DFT results

Ni3CuAl4 (space group Pmmm) was studied in r2SCAN, where its crystal density equals 6.022 g/cm³, its average distance from each atom to its closest neighbor equals 2.475 Å, its a-axis length equals 2.884 Å, its cell parameter along the b axis equals 4.073 Å, its length of lattice vector c equals 8.160 Å and its mean Ni-site bond distance (CN = 14) equals 2.658 Å.
Within PBEsol, Hf2FeCd (space group P4/mmm) is found to have a crystal density of 12.33 g/cm³.
Within HSE06, Zn2AsN3 (space group Cmc2_1) is found to have a crystal density of 5.921 g/cm³, an average distance from each atom to its closest neighbor of 1.859 Å, an a-axis length of 9.636 Å, a cell parameter along the b axis of 5.596 Å, a length of lattice vector c of 5.153 Å and a mean Zn-site bond distance (CN = 4) of 2.047 Å.
CeLu2In3 (space group P4/mmm) was studied in PBEsol, where its crystal density equals 9.450 g/cm³, its average distance from each atom to its closest neighbor equals 3.205 Å, its a-axis length equals 3.329 Å, its length of lattice vector c equals 13.23 Å and its mean Lu-site bond distance (CN = 12) equals 3.233 Å.
ZrNb2ReS8 (space group P3m1) was studied in r²SCAN+D3(BJ), where its crystal density equals 5.050 g/cm³, its average distance from each atom to its closest neighbor equals 2.472 Å, its a-axis length equals 3.365 Å, its length of lattice vector c equals 24.13 Å and its mean Re-site bond distance (CN = 6) equals 2.410 Å.
Within r2SCAN, V6MnCo (space group Cmmm) (Cmmm order) is found to have a crystal density of 7.120 g/cm³, an average distance from each atom to its closest neighbor of 2.504 Å, an a-axis length of 5.806 Å, a cell parameter along the b axis of 17.41 Å and a length of lattice vector c of 5.806 Å.
In4Pd6SnPb (space group C2/m) was studied in r2SCAN, where its crystal density equals 10.85 g/cm³, its average distance from each atom to its closest neighbor equals 2.793 Å, its a-axis length equals 14.01 Å, its cell parameter along the b axis equals 4.648 Å, its length of lattice vector c equals 8.175 Å and its β (conventional cell) equals 125.0 °.
ordered Hf0.5Ti0.5N (space group Pmmn) was studied in r2SCAN, where its crystal density equals 9.942 g/cm³, its average distance from each atom to its closest neighbor equals 2.162 Å, its a-axis length equals 3.115 Å, its cell parameter along the b axis equals 4.395 Å, its length of lattice vector c equals 6.206 Å and its mean Ti-site bond distance (CN = 6) equals 2.189 Å.
Within HSE06, K2ScAlF4Cl4 (space group I4/mmm) is found to have a crystal density of 2.487 g/cm³, an average distance from each atom to its closest neighbor of 2.261 Å, an a-axis length of 5.455 Å, a length of lattice vector c of 16.51 Å and a mean K-site bond distance (CN = 8) of 3.226 Å.
VTiTaGe3 (space group Imm2) was studied in r2SCAN, where its crystal density equals 8.126 g/cm³, its average distance from each atom to its closest neighbor equals 2.539 Å, its a-axis length equals 3.640 Å, its cell parameter along the b axis equals 5.150 Å, its length of lattice vector c equals 10.85 Å and its mean Ge-site bond distance (CN = 6) equals 2.570 Å.
Within HSE06+D3, carbon disulfide (CS2) (space group Cmce) is found to have a crystal density of 1.428 g/cm³, an average distance from each atom to its closest neighbor of 1.542 Å, an a-axis length of 6.642 Å, a cell parameter along the b axis of 5.571 Å, a length of lattice vector c of 9.572 Å and an average distance from the S site to the atoms in its nearest-neighbour shell of 1.542 Å. Experimentally, it has a density of 1.554 g/cm³ and a = 6.344, b = 5.524, c = 8.997 Å (single crystal, 143 K, single-crystal X-ray diffraction, on the paper's own axes).
Within r2SCAN, Ni2AgSn (space group F-43m) is found to have a crystal density of 9.751 g/cm³, an average distance from each atom to its closest neighbor of 2.670 Å, an a-axis length of 6.165 Å and a mean Ag-site bond distance (CN = 8) of 2.670 Å.
IrGa (space group P2_1/c) was studied in r2SCAN, where its crystal density equals 15.30 g/cm³, its average distance from each atom to its closest neighbor equals 2.537 Å, its a-axis length equals 4.822 Å, its cell parameter along the b axis equals 4.830 Å, its length of lattice vector c equals 5.533 Å and its β (conventional cell) equals 118.1 °.
Ti5Cu3Pt2 (space group P3m1) was studied in r2SCAN, where its crystal density equals 9.022 g/cm³, its average distance from each atom to its closest neighbor equals 2.688 Å, its a-axis length equals 2.841 Å, its length of lattice vector c equals 21.59 Å and its mean Pt-site bond distance (CN = 12) equals 2.770 Å.
Within r2SCAN, Pd3Ni3Ag2AuSn6 (space group R3) is found to have a crystal density of 9.919 g/cm³, an average distance from each atom to its closest neighbor of 2.652 Å, an a-axis length of 7.549 Å, a length of lattice vector c of 16.49 Å and an average distance from the Sn site to the atoms in its nearest-neighbour shell of 2.797 Å.
RhCo2Ru2Al5 (space group P4/mmm) was studied in r2SCAN, where its crystal density equals 7.405 g/cm³, its average distance from each atom to its closest neighbor equals 2.513 Å, its a-axis length equals 2.925 Å, its length of lattice vector c equals 14.62 Å and its mean Ru-site bond distance (CN = 8) equals 2.553 Å.